Within HSE06 hybrid DFT, AuGa3As2Se2 (P-4m2, No. 115) is found to have a computed minimum vertical band gap of 0.364 eV and a hole eff. mass (directional harmonic avg.) of 0.104 m_0. Within HSE12s, CdSnS (P3m1, No. 156) (+2.4% (0001) biaxial strain, out-of-plane dimension fixed) is found to have a near-Fermi-level density of states (DOS, window half-width ≈ 0.2 eV) of 0.276 states/eV per atom and a mean carrier speed at the Fermi energy of 7.070 10⁵ m/s. Within HSE06 hybrid DFT, RbInAsH (P63mc) is found to have a formation energy from the elements of -0.40 eV atom⁻¹. Within HSE06 hybrid DFT, lanthanum oxyorthosilicate (La2SiO5) (C2/c, No. 15) (+1.5% isotropic strain within the (001) plane) is found to have a computed band gap of 5.56 eV. In experiments on La2SiO5 (P21/c), the optical gap is 4.94 eV (undoped, indirect Tauc plot, diffuse reflectance). Pu3Ga (P4mm, No. 99) was studied in GGA-PBEsol, where its formation energy from the elements equals -0.51 eV atom⁻¹. Measurements on Pu3Ga (Pm-3m) find a formation enthalpy of -158.2 kJ/mol (solution calorimetry). C4F12O5Sb2 (C2/c) (at 4 GPa) was studied in HSE06+D3(BJ), where its computed minimum vertical band gap equals 6.223 eV. VHfNbS6 (R3, No. 146) was studied in TASK, where its net magnetization equals 0.22 μB/atom. Within PET-MAD-S 1.6 (machine-learned potential), Ta3W2Mo (Cmmm, No. 65) (-0.5% isotropic strain within the (100) plane) is found to have a V/N of 16.8 Å3/atom.